Benchmark for BaHI (P4/nmm)

Lattice constant c
- calculated, LDA: 7.395 Å
- calculated, PBEsol: 7.538 Å
- calculated, r2SCAN: 7.808 Å
- experiment: 7.867 Å (diffraction)
- experiment: 7.851 Å (PbFCl type)